First-principles data

When Cd2HgTe3 in Cmc21 is calculated with Stillinger-Weber (force field), the compression modulus is 43 GPa.
When CaZrO₃ (calcium zirconate) in R3̄ is calculated with SevenNet-0 (machine-learned potential), the compression modulus is 118 GPa. As measured, CaZrO3 (Pnma) has a bulk modulus of 154 GPa (high-pressure diffraction).
We ran GGA-PBEsol on NiCu₂Al in I4/mmm and found that its compression modulus is 169 GPa.
When RhPtCu₂ in R3m is calculated with GGA-PBEsol, the compression modulus is 226 GPa.
We ran PET-OMat-S (machine-learned potential) on PdCu4 in C2/m and found that its compression modulus is 149 GPa.
We ran PET-OMat-S (machine-learned potential) on Nb2V3Rh in P63/mmc and found that its compression modulus is 186 GPa.
When TaMnPt₂ in I4/mmm is calculated with GGA-PBEsol, the compression modulus is 250 GPa.
We ran GGA-PBEsol on IrNi in I41/amd and found that its compression modulus is 316 GPa.
We ran GGA-PBEsol on Ti₂Mo₂Ru in I4/mmm and found that its compression modulus is 222 GPa.
When CuAsTe₃ in Cmc2₁ is calculated with MACE-MPA-0 (machine-learned potential) (remark: doubtful: the cell is unstable against strain in DFT), the compression modulus is 45 GPa.
When YTiVIr₂ in F222 is calculated with r²SCAN, the compression modulus is 169 GPa.
We ran EAM (force field) on Ni2CuAl2 in R3m (remark: doubtful: it relaxed to a cell whose proportions differ from the given one's by over 8%) and found that its compression modulus is 66 GPa.
When PdSnSe₂ in R3̄m is calculated with PET-OMat-S (machine-learned potential), the compression modulus is 65 GPa.
When Ga₂SnBi₂ in I4/mmm is calculated with GGA-PBEsol, the compression modulus is 54 GPa.
When MgAgF4 in P21/c is calculated with SevenNet-0 (machine-learned potential) (remark: doubtful: the cell is unstable against strain in DFT), the compression modulus is 68 GPa.
When CsLiCu2Br4 in I222 is calculated with GGA-PBEsol, the compression modulus is 10 GPa.
When FeCoPd₂Ni₅ in Cm is calculated with GGA-PBEsol, the compression modulus is 216 GPa.
We ran PET-OMat-S (machine-learned potential) on ZrNiCu₄ in F4̄3m and found that its compression modulus is 140 GPa.
When Al₂NP in Cm is calculated with MACE-MPA-0+D3(BJ) (machine-learned potential), the compression modulus is 134 GPa.
We ran MACE-MPA-0 (machine-learned potential) on U₂SiGeO₈ in I4̄ and found that its compression modulus is 187 GPa.
We ran PET-OMat-S (machine-learned potential) on V₂MoSi in P4₂/mmc and found that its compression modulus is 201 GPa.
When Sc3Ir2Cu in P4/mmm is calculated with GGA-PBEsol, the compression modulus is 142 GPa.
When Mo₄CoGaSe₇S in R3m is calculated with PET-OMat-S (machine-learned potential), the compression modulus is 100 GPa.
When Cr₂CoNi₅ in I4/mmm is calculated with PET-OMat-S (machine-learned potential), the compression modulus is 190 GPa.